hexagonal chromium phosphide CrP [P6$_{3}$/mmc] | PBE | cell volume per atom: 12.3 Å³ per atom [observed: CrP (Pnma): volume 12.47 Å³/atom (diffraction)]